1. KNaTiF₆ (potassium sodium titanium fluoride) [No. 149], +1% (101̄0) biaxial strain: DD-RSH-CAM calculated smallest direct gap 12.60 eV
2. W₃MoS₈ (tungsten molybdenum sulfide) [No. 187]: HSE06 calculated smallest direct gap 1.882 eV; vs observed: Mo0.25W0.75S2 (alloy, P63/mmc): optical gap 1.9 eV (1 layer, reflectance contrast at room temperature)